First-principles data

triclinic BaC2O4 in No. 2 / r²SCAN / elastic stiffness constant C45 2.3 GPa / elastic stiffness constant C46 -3.7 GPa / elastic stiffness constant C56 -1.5 GPa
tetragonal Fr2SbI5 in No. 107 / r2SCAN+rVV10 / Bader partial charge averaged over Fr sites 0.84 e / Bader partial charge averaged over Sb sites 1.01 e / Bader partial charge averaged over I sites -0.54 e
Ba2Pt6ZnSi in R-3m / r²SCAN / number of 5p electrons per barium atom in filled states 6.0 / barycentre of the filled part of the Ba 5p band referenced to the Fermi energy -13.46 eV / number of 5d electrons per platinum atom in filled states 9.2 / barycentre of the filled part of the Pt 5d band referenced to the Fermi energy -3.02 eV / number of 3d electrons per zinc atom in filled states 10 / barycentre of the filled part of the Zn 3d band referenced to the Fermi energy -6.98 eV
tetragonal AgAlTe2 in No. 122 / HSE / theoretical direct gap Eg^dir 2.12 eV / theoretical E_gap with SO coupling 1.92 eV / theoretical minimum vertical band gap in the presence of SOC 1.92 eV; vs expt.: band gap = 2.27 eV (chalcopyrite, 300 K), band gap = 2.27 eV (300 K, room-temperature measurement quoted from Tell et al.)